Simulation summary

crystal & space group & experimental value & theory & volume per atom [Å3/atom] \\
\hline
Li$_2$LaPd intermetallic & Cmcm & - & r2SCAN meta-GGA & 22.1 \\
HBr phase III & Cmc21 & volume = 23.36 Å³/atom (diffraction) & r2SCAN meta-GGA & 23.8 \\